Calculated properties

Formula, Symmetry, System, Functional, Volume per atom [Å³/atom], lab value
HfZrZn2, P4/mmm, -, HISS, 18.1, -
PbScIO₆, P312, -, HSE06, 14.7, -
Fe₄SrBaP₄, Cmmm, -, PET-OMAD-S (machine-learned potential), 16.6, -
NbScO₄, Cmc2₁, -, PBEsol, 12.6, -
TiCaF₆, C2/m, -, r²SCAN, 17.5, TiCaF6 (R-3m): volume = 16.99 Å³/atom (diffraction)
Ga₃BN₂P₂, P-4m2, -, r2SCAN-L, 13.5, -
chalcopyrite ZnSiAs₂, -, -, LDA, 20.9, -
AgCaSeCl, R-3m, -, PET-OMat-S+D3(BJ) (machine-learned potential), 24.0, -
Zr₂BiNaO₆, R3, -, LDA, 13.1, -
MnNb₂Ta, Immm, -, MACE-MPA-0 (machine-learned potential), 16.3, -
trigonal Se, P3₁21, external pressure of 4 GPa, r2SCAN+rVV10, 23.1, Se (P3221) at ambient pressure: volume = 27.10 Å³/atom (diffraction)
SnPb₂SSe₂, P-3m1, under biaxial strain of +2% in the (10-10) plane, HISS, 28.1, -